Calculated properties

rhombohedral ZrPbO$_3$ [R3m]
functional: WC
volume: 14.5 Å³/atom
experimental value: ZrPbO3 (Pbam): volume 14.27 Å³/atom (100 K, diffraction)

trigonal YGe$_2$SbTe$_5$ [P3m1], P3m1 order with 10% unlike pairs
functional: rVV10
volume: 32.1 Å³/atom